Calculated properties

We ran hybrid DFT (HSE06) on scheelite-type O₄SrW (temperature: 300) and found that its lattice thermal conductivity in its best direction at 300 K by the Boltzmann equation in HSE06 is 2.60 W/(m K), its mean lattice thermal conductivity with one isotope of each element at 300 K by the Boltzmann equation in HSE06 is 2.58 W/(m K), its share of the heat-carrying phonons' scattering that is by four-phonon collisions at 300 K by the Boltzmann equation in HSE06 is 7.4 %, its free path beyond which half of the heat is carried at 300 K by the Boltzmann equation in HSE06 is 14.7 nm, its lattice thermal conductivity along a at 300 K by the Boltzmann equation in HSE06 is 2.60 W/(m K) and its lattice thermal conductivity along b at 300 K by the Boltzmann equation in HSE06 is 2.60 W/(m K). Experiment gives it a thermal conductivity of 3.133 W/(m K) (in the basal plane, 303.15 K, laser flash diffusivity with DSC specific heat). We ran hybrid DFT (HSE06) on ilmenite-type ZnSnO3 in R-3 and found that its lattice thermal conductivity in its best direction at 300 K by the Boltzmann equation in HSE06 is 7.25 W/(m K) and its rise in the lattice thermal conductivity in HSE06 at 300 K with one isotope of each element is 1.06 %. When Al₂O₇Si₂ in C2/c, monoclinic (temperature: 300) is calculated with hybrid DFT (HSE06), the lattice thermal conductivity in its best direction at 300 K by the Boltzmann equation in HSE06 is 23.59 W/(m K), the mean lattice thermal conductivity with one isotope of each element at 300 K by the Boltzmann equation in HSE06 is 21.74 W/(m K), the share of the heat-carrying phonons' scattering that is by four-phonon collisions at 300 K by the Boltzmann equation in HSE06 is 8.9 %, the free path beyond which half of the heat is carried at 300 K by the Boltzmann equation in HSE06 is 136.1 nm, the lattice thermal conductivity along a at 300 K by the Boltzmann equation in HSE06 is 21.01 W/(m K) and the lattice thermal conductivity along b at 300 K by the Boltzmann equation in HSE06 is 20.47 W/(m K). When FeAs4 in P21/c (temperature: 300) is calculated with hybrid DFT (HSE06), the lattice thermal conductivity in its best direction at 300 K by the Boltzmann equation in HSE06 is 15.56 W/(m K), the mean lattice thermal conductivity with one isotope of each element at 300 K by the Boltzmann equation in HSE06 is 14.44 W/(m K), the share of the heat-carrying phonons' scattering that is by four-phonon collisions at 300 K by the Boltzmann equation in HSE06 is 2.0 %, the free path beyond which half of the heat is carried at 300 K by the Boltzmann equation in HSE06 is 121.9 nm, the lattice thermal conductivity along a at 300 K by the Boltzmann equation in HSE06 is 15.56 W/(m K) and the lattice thermal conductivity along b at 300 K by the Boltzmann equation in HSE06 is 13.31 W/(m K). We ran hybrid DFT (HSE06) on Sc4Te5S in C2/m (temperature: 300) (remark: without scattering by electrons; metallic, and in good metals electrons carry most of the heat; the lattice part leaves out scattering by electrons, so may be too high) and found that its lattice thermal conductivity in its best direction at 300 K by the Boltzmann equation in HSE06 is 2.05 W/(m K), its mean lattice thermal conductivity with one isotope of each element at 300 K by the Boltzmann equation in HSE06 is 1.48 W/(m K), its lattice thermal conductivity along a at 300 K by the Boltzmann equation in HSE06 is 1.34 W/(m K), its lattice thermal conductivity along b at 300 K by the Boltzmann equation in HSE06 is 2.05 W/(m K) and its lattice thermal conductivity along c at 300 K by the Boltzmann equation in HSE06 is 1.02 W/(m K). When Cu₂FeNa₃O₆ in C2/m, monoclinic (temperature: 300, grain: 50) is calculated with hybrid DFT (HSE06) (remark: without scattering by spins), the lattice thermal conductivity in its best direction at 300 K by the Boltzmann equation in HSE06 is 6.38 W/(m K), the mean lattice thermal conductivity with one isotope of each element at 300 K by the Boltzmann equation in HSE06 is 4.42 W/(m K), the lattice thermal conductivity along a at 300 K by the Boltzmann equation in HSE06 is 3.59 W/(m K), the lattice thermal conductivity along b at 300 K by the Boltzmann equation in HSE06 is 6.38 W/(m K) and the lattice thermal conductivity along c at 300 K by the Boltzmann equation in HSE06 is 3.11 W/(m K). We ran hybrid DFT (HSE06) on Mg3V2O8 in R-3m and found that its lattice thermal conductivity in its best direction at 300 K by the Boltzmann equation in HSE06 is 8.38 W/(m K). When FeSi-type RuSi is calculated with hybrid DFT (HSE06), the lattice thermal conductivity in its best direction at 300 K by the Boltzmann equation in HSE06 is 19.62 W/(m K). We ran hybrid DFT (HSE06) on Cu₂HgS₃SeSi in Cm, monoclinic (temperature: 300) and found that its lattice thermal conductivity in its best direction at 300 K by the Boltzmann equation in HSE06 is 2.01 W/(m K), its mean lattice thermal conductivity with one isotope of each element at 300 K by the Boltzmann equation in HSE06 is 1.68 W/(m K), its share of the heat-carrying phonons' scattering that is by four-phonon collisions at 300 K by the Boltzmann equation in HSE06 is 23.5 %, its free path beyond which half of the heat is carried at 300 K by the Boltzmann equation in HSE06 is 81.9 nm, its lattice thermal conductivity along a at 300 K by the Boltzmann equation in HSE06 is 2.01 W/(m K) and its lattice thermal conductivity along b at 300 K by the Boltzmann equation in HSE06 is 1.94 W/(m K). When rutile SnO2 in P42/mnm (temperature: 300) is calculated with hybrid DFT (HSE06), the lattice thermal conductivity in its best direction at 300 K by the Boltzmann equation in HSE06 is 61.22 W/(m K), the mean lattice thermal conductivity with one isotope of each element at 300 K by the Boltzmann equation in HSE06 is 49.49 W/(m K), the share of the heat-carrying phonons' scattering that is by four-phonon collisions at 300 K by the Boltzmann equation in HSE06 is 3.4 %, the free path beyond which half of the heat is carried at 300 K by the Boltzmann equation in HSE06 is 83.7 nm, the lattice thermal conductivity along a at 300 K by the Boltzmann equation in HSE06 is 39.70 W/(m K) and the lattice thermal conductivity along b at 300 K by the Boltzmann equation in HSE06 is 39.70 W/(m K). Measurements on it find a thermal conductivity of 55 W/(m K) (rutile, in the basal plane). We ran hybrid DFT (HSE06) on Cd₄HgTe₅ in R3m, rhombohedral (temperature: 300) and found that its lattice thermal conductivity in its best direction at 300 K by the Boltzmann equation in HSE06 is 2.63 W/(m K), its mean lattice thermal conductivity with one isotope of each element at 300 K by the Boltzmann equation in HSE06 is 2.44 W/(m K), its share of the heat-carrying phonons' scattering that is by four-phonon collisions at 300 K by the Boltzmann equation in HSE06 is 30.0 %, its free path beyond which half of the heat is carried at 300 K by the Boltzmann equation in HSE06 is 75.8 nm, its lattice thermal conductivity along a at 300 K by the Boltzmann equation in HSE06 is 2.63 W/(m K) and its lattice thermal conductivity along b at 300 K by the Boltzmann equation in HSE06 is 2.63 W/(m K). We ran hybrid DFT (HSE06) on ZnAlAsS in R3m (temperature: 300) and found that its lattice thermal conductivity in its best direction at 300 K by the Boltzmann equation in HSE06 is 17.91 W/(m K), its mean lattice thermal conductivity with one isotope of each element at 300 K by the Boltzmann equation in HSE06 is 18.44 W/(m K), its share of the heat-carrying phonons' scattering that is by four-phonon collisions at 300 K by the Boltzmann equation in HSE06 is 11.0 %, its free path beyond which half of the heat is carried at 300 K by the Boltzmann equation in HSE06 is 188.3 nm, its lattice thermal conductivity along a at 300 K by the Boltzmann equation in HSE06 is 17.91 W/(m K) and its lattice thermal conductivity along b at 300 K by the Boltzmann equation in HSE06 is 17.91 W/(m K). We ran hybrid DFT (HSE06) on Mg₄O₉V₂ in P-3c1, trigonal and found that its lattice thermal conductivity in its best direction at 300 K by the Boltzmann equation in HSE06 is 5.42 W/(m K). We ran hybrid DFT (HSE06) on rhombohedral Al₄C₃ and found that its lattice thermal conductivity in its best direction at 300 K by the Boltzmann equation in HSE06 is 29.58 W/(m K) and its rise in the lattice thermal conductivity in HSE06 at 300 K with one isotope of each element is 0.2 %. When half-Heusler BiNiY is calculated with hybrid DFT (HSE06), the lattice thermal conductivity in its best direction at 300 K by the Boltzmann equation in HSE06 is 7.65 W/(m K). When MgCd2Te3 in Cc is calculated with hybrid DFT (HSE06), the lattice thermal conductivity in its best direction at 300 K by the Boltzmann equation in HSE06 is 4.88 W/(m K).